| Formula | Space group | System | Theory | Theoretical smallest direct gap [eV] | expt. |
|---|---|---|---|---|---|
| monoclinic AlNbO4 | C2/m | - | HSE06@PBE | 5.811 | - |
| orthorhombic AgTlTe (010) | Pnma, orthorhombic | 9.9-Å-thick slab | GGA-PBEsol | 1.195 | - |
| β-InSe | P63/mmc | sheet, 1 layer | HSE06@PBE | 2.436 | InSe (P63/mmc): band gap = 1.34 eV (as the energy of the lowest free exciton, at 17 K, by optical absorption, on a single crystal) |
| rhombohedral In2SeS | R3m, rhombohedral | - | PBE+D3(BJ) | 0.568 | - |
| 2H-WTe2 | - | atomically thin sheet, number of layers: 1 | r2SCAN+rVV10 | 1.103 | - |
| Al2O3 | R-3 | - | r²SCAN | 6.916 | Al2O3 (α, R-3c): band gap = 8.8 eV (300 K) |
| trigonal Hg3S2Te (11-20) | P3m1, trigonal | 8.5-Å-thick slab | HSE | 1.448 | - |
| tetragonal Ga3As2P (100) | I-4m2, tetragonal | 10.0-Å-thick slab | LDA | 1.088 | - |